Computed values

compound; symmetry; case; observed; method; average volume per atom [A^3/atom]
wurtzite magnesia; -; biaxially strained by +2% in the (10-10) plane; unstrained MgO (Fm-3m): volume = 9.34 Å³/atom (diffraction); r2SCAN+D3(BJ); 12
AgCuGa2Se4; No. 82; biaxially strained by -2% in the (001) plane; -; PBE; 24
ordered In0.5Al0.5Sb; No. 115; biaxially strained by -1% in the (110) plane; -; MACE-MPA-0 (machine-learned potential); 33
ordered Al0.5Ga0.5N; No. 51; -; -; rev-vdW-DF2; 16
zinc metastannate; No. 12; uniaxial strain ε = +1.2% along [010]; -; rigid-ion Morse (force field); 12
Ge3Si5; Cm; -; -; LDA; 21
delafossite silver indium oxide; No. 166; biaxially strained by +0.5% in the (0001) plane; unstrained AgInO2 (R-3m): volume = 14.63 Å³/atom (diffraction); PBEsol; 15
ordered PbS0.5Se0.5; No. 166; -; -; LDA; 26